We ran r²SCAN on the (20-1) face of Hf2Ni4Cu3 in C2/m (no spin) and found that its work function is 4.24 eV. We ran r2SCAN+U on alpha-manganese(II) molybdate in C2/m and found that its free energy of adsorbed OH is 1.34 eV, its overpotential of oxygen evolution is 0.87 V, its free energy of the step from OH to O is 2.10 eV and its distance from 1.6 eV of the free energy of the step from OH to O is 0.50 eV. Experiment gives Ca2SiO4 (II, orthorhombic) a density of 3.28 g/cm³ (298 K). When K2NiF4-type calcium orthosilicate is calculated with r2SCAN+rVV10, the density is 3.90 g/cm³, the energy above competing phases is 126 meV/atom and the cohesive energy is 6.18 eV/atom. We ran r²SCAN on Ag3SbS4 in I-42m and found that its density is 4.91 g/cm³, its energy above competing phases is 14 meV/atom and its cohesive energy is 3.05 eV/atom. We ran r²SCAN on Ca2Au3Ga5 in Ibam and found that its bulk modulus is 81 GPa. When MgTe2 in P-3m1 is calculated with vdW-DF3-opt2, the magnetic moment is 0.00 μB per atom. We ran r2SCAN+rVV10 on Rb4ZrTe4 in P42/nmc and found that its magnetic moment is 0.00 μB per atom. When BaHf(PO4)2 in C2/m is calculated with r²SCAN, the formation energy is -3.10 eV per atom. We ran r2SCAN+rVV10 on Sn3S4 in R-3m and found that its shear modulus is 18 GPa and its Young's modulus is 47 GPa. We ran r²SCAN on ScNi6As4 in P-6m2 and found that its formation energy is -0.46 eV per atom. When Li3Ni2SbO6 in C2/m is calculated with r2SCAN, with the LDA for the positron, the positron lifetime in the perfect crystal is 143 ps. When aluminium monoselenide (AlSe) in P63/mmc is calculated with HSE06+D3, the calculated band gap is 1.62 eV. We ran r2SCAN+D4 on 1T-NbTe2 in P-3m1 and found that its shear modulus is 23 GPa and its Young's modulus is 54 GPa. In experiments on MgAs4 (P41212), the volume is 22.91 Å³/atom (diffraction). When MgAs4 in P41212 is calculated with r2SCAN+rVV10, the volume is 23.0 Å³ per atom. When BaMg9Ag2 in I41/amd is calculated with r²SCAN, the formation energy is -0.14 eV per atom. As measured, NaGaO2 (Pna21) has a density of 3.91 g/cm³ (β-NaFeO2 type). When β-sodium metagallate is calculated with r²SCAN, the density is 3.95 g/cm³, the energy above competing phases is -118 meV/atom and the cohesive energy is 4.46 eV/atom.